Formula  Space group  System  lab value  Functional  Result
Cd2Si  Fm-3m  -  -  PBEsol  elastic stiffness constant C44 18.54 GPa; ν_H 0.373; polycrystalline P-wave velocity 3.642 km s⁻¹; shear sound speed (polycrystalline) 1.637 km s⁻¹; Θ_D (elastic) 197.8 K
wolframite-type MgMoO4  P2/c  -1.2% biaxial strain in the (001) plane  unstrained MgMoO4 (C2/m): volume = 13.23 Å³/atom (293 K, diffraction)  PET-OMat-S (machine-learned potential)  volume 11.1 Å³/atom